Cd2SSe (P3m1), +0.5% uniaxial strain along [0001] / GGA-PBEsol / elastic strain energy: 0.108 meV per atom / tension-positive uniaxial stress: 0.326 GPa
Bi2VAsO8 (I-4) / PET-OMAD-S (machine-learned potential) / atomic volume: 12.7 A^3/atom
ZrTiSi4 (F222), +3% uniaxial strain along [001] / r²SCAN / electronic DOS in a window of about ±0.2 eV centered on the Fermi energy: 0.342 states/eV per atom
thortveitite-type cadmium pyroarsenate, -0.75% biaxial strain parallel to (001) / GGA-PBE / elastic strain energy: 0.513 meV per atom / mean in-plane stress (negative in compression): -0.731 GPa
TlAlAs₂ (P4/mmm), under 1.5 GPa / PBE+D3(BJ) / atomic volume: 20.8 A^3/atom
TiSi₃C₄ (P3m1), uniaxial strain ∥ [11-20]: -4.5% / DFT-LDA / atomic volume: 10.5 A^3/atom
ZrTaSi2 (R-3m) / GGA-PBE / lowest zone-center optical phonon frequency (negative if imaginary): 136.5 1/cm
Tl₂SnF₆ (P-3m1) / HSE06@PBE / calculated Eg: 5.53 eV
In₂GaSbAs₂ (P3m1) / GGA-PBEsol / volumetric mass density: 5.546 g/cc / average distance from each atom to its closest neighbor: 2.615 Å / cell parameter a: 4.309 Å / c-axis lattice parameter: 10.63 Å / average distance from the Sb site to its 4 nearest neighbors: 2.714 Å
manganese(II) oxide (R-3m), -1% biaxial strain parallel to (0001) / rigid-ion Morse (force field) / atomic volume: 10.8 A^3/atom; vs experiment: unstrained MnO (Fm-3m): volume = 10.97 Å³/atom (diffraction)
cubic perovskite BiGaO₃ / optB88-vdW / heat of formation: -1.55 eV/atom
ordered In₀.₂₅Ga₀.₇₅Te (P3m1) / GW (G0W0 from PBEsol) (remark: doubtful: the step to a band edge, which was taken from another method's bands, may not hold here) / calculated Eg: 0.60 eV
ordered Sc₀.₂₅In₀.₂₅Al₀.₅N (Pm) / GGA-PBEsol / heat of formation: -1.10 eV/atom
Pb2MgS2Se (P3m1) / PET-OMAD-S (machine-learned potential) (remark: without LO-TO splitting) / highest Γ-point phonon frequency: 268 1/cm
HfSi₃C₂Ge₂ (Pm) / r²SCAN / average distance from the Hf site to its 3 nearest neighbors: 2.190 Å
Ba₂TiMoO₆ (P4/mmm), uniaxial strain ∥ [110]: -1.2% / GGA-PBEsol / mean transverse strain ε_trans: 0.323 %
orthorhombic TiNiSi / rev-vdW-DF2 / electronic DOS in a window of about ±0.4 eV centered on the Fermi energy: 0.534 states/eV per atom
RuCoNi2Al4 (R-3m), +1.6% biaxial strain in the (0001) plane / r²SCAN / calculated Eg: 0.00 eV
WSeTe, 2D form, ε_biax = -1% in plane / Stillinger-Weber (force field) (remark: without LO-TO splitting) / highest Γ-point phonon frequency: 342 1/cm
wurtzite ZnS (P63mc), -2.4% biaxial strain in the (0001) plane / GGA-PBEsol / cell parameter a: 3.693 Å / c-axis lattice parameter: 6.306 Å / volumetric mass density: 4.346 g/cc / average distance from each atom to its closest neighbor: 2.293 Å / minimum first-shell distance around S: 2.293 Å / first-shell S bond distance (max.): 2.310 Å; vs experiment: unstrained ZnS (hexagonal, P63mc): a = 3.822, c = 6.259 Å; unstrained ZnS (wurtzite 2H, P63mc): density = 4.09 g/cm³ (X-ray density)
LiLa₂TaO₆ (P2₁/c), +2% biaxial strain parallel to (001) / GGA-PBEsol / me*: 2.16 mₑ
Te (Cmmm) / DFT-LDA / atomic volume: 31.4 A^3/atom; vs experiment: Te (P3121): volume = 34.00 Å³/atom (diffraction)
NiAl7 (I4/mmm), +3.6% biaxial strain in the (001) plane / PET-OMAD-S (machine-learned potential) (remark: without LO-TO splitting) / highest Γ-point phonon frequency: 344 1/cm
MgTaO₃ (Pm-3m) / GGA-PBE / electronic DOS in a window of about ±0.2 eV centered on the Fermi energy: 0.307 states/eV per atom
gadolinium scandate (Pnma), +3% strain along [100], no Poisson relaxation / GGA-PBE / average distance from each atom to its closest neighbor: 2.158 Å / minimum first-shell distance around Sc: 2.121 Å / first-shell Sc bond distance (max.): 2.171 Å
MoCoAl2 (P4/mmm) / AM05 / electronic DOS in a window of about ±0.2 eV centered on the Fermi energy: 0.650 states/eV per atom / average Fermi velocity: 3.756 10⁵ m/s
ordered Si₁.₅Sn₀.₅C (P3m1), +2.4% biaxial strain parallel to (0001) / GGA-PBE / atomic volume: 16.7 A^3/atom
Sn₃As₄ (P-43m) / GGA-PBE / Voigt–Reuss–Hill shear modulus: 20.41 GPa / E_VRH: 51.35 GPa / elastic stiffness c11: 54.60 GPa / elastic stiffness c12: 25.76 GPa / elastic stiffness c44: 25.76 GPa
ZrTi₄Nb₃N₈ (R3m) / r²SCAN / atomic volume: 10.3 A^3/atom
ordered Ta₀.₅Nb₀.₅O₂ (P2₁/c), -1% biaxial strain parallel to (010) / r²SCAN / first-shell O bond distance (max.): 2.094 Å / ε⊥ (normal to the (010) plane): 1.188 %
sinoite (disilicon dinitride oxide) / GGA-PBEsol / me*: 0.46 mₑ
SnPtS4, sheet, on the lattice of SnPtSe4 / HSE / calculated Eg: 2.34 eV